| Crystal | Space group | System | Functional | Remark | Result | experiment |
|---|---|---|---|---|---|---|
| Mg2ZnO3 | P3m1 | -0.8% biaxial strain in the (0001) plane | PET-OMat-S (machine-learned potential) | - | energy relative to the unstrained cell 0.942 meV/atom; mean in-plane stress, positive in tension -1.574 GPa | - |
| CuI2 (copper(II) iodide) | P4_2/nmc | - | LDA | - | bulk modulus 23 GPa | - |
| VRu2TaO8 | Cmm2 | at the lattice parameters of VNb2TaO8 | r2SCAN | - | magnetic moment 0.16 μB/atom | - |
| Sn3N4 (tin nitride) | P31c | - | PBE | - | theoretical band gap 0.15 eV | Sn3N4 (Fd-3m): band gap 1.6 eV (powder, soft X-ray absorption and emission spectroscopy) |
| CrPtTe4 | P2/m | under 8 GPa | r2SCAN | - | theoretical band gap 0.00 eV | - |
| ScCoPd | Imma | - | PBE | - | volume 15.6 Å³/atom | - |
| 1T-tin diselenide | - | [11-20] axis strained uniaxially by +0.75% | revPBE+D3(BJ) | - | energy relative to the unstrained cell 0.393 meV/atom; uniaxial stress, positive in tension 0.672 GPa | - |
| Cs2LiBiBr6 | P4/mmm | - | SevenNet-0 (machine-learned potential) | - | shear modulus (Hill average) 6.88 GPa; Young's modulus (Hill average) 18.32 GPa; elastic constant C11 41.25 GPa; elastic constant C12 14.67 GPa; elastic constant C13 11.10 GPa; elastic constant C33 19.18 GPa | - |
| Pt2Ni2SiGe3 | Pm | - | WC | doubtful: it includes the strain energy of another functional's geometry | formation energy -0.41 eV/atom | - |
| MgZnBr4 | - | sheet | HSE03 | - | theoretical band gap 4.70 eV | - |
| perovskite magnesium metagermanate | Pnma | +1% biaxial strain parallel to (001) | PBEsol | - | electron effective mass 0.37 m_e | - |
| SiC | P-6m2 | - | PBE+D4 | - | density of states within about 0.2 eV of the Fermi level 0.282 states/eV per atom; mean Fermi velocity 10.80 10⁵ m/s; energy relative to the R3m structure 1273 meV/atom | - |
| CoPd | P3m1 | +2% biaxial strain parallel to (11-20) | PBE | - | strain normal to the (11-20) plane -1.535 % | - |
| IrCu | Cmmm | - | SevenNet-l3i5 (machine-learned potential) | - | volume 13.9 Å³/atom | - |
| CdPbO2 | P4mm | - | PBE | - | electron effective mass 0.71 m_e | - |
| InGaPSb | Pmm2 | -0.8% biaxial strain parallel to (010) | PBEsol | - | energy relative to the unstrained cell 1.316 meV/atom; mean in-plane stress, positive in tension -0.929 GPa | - |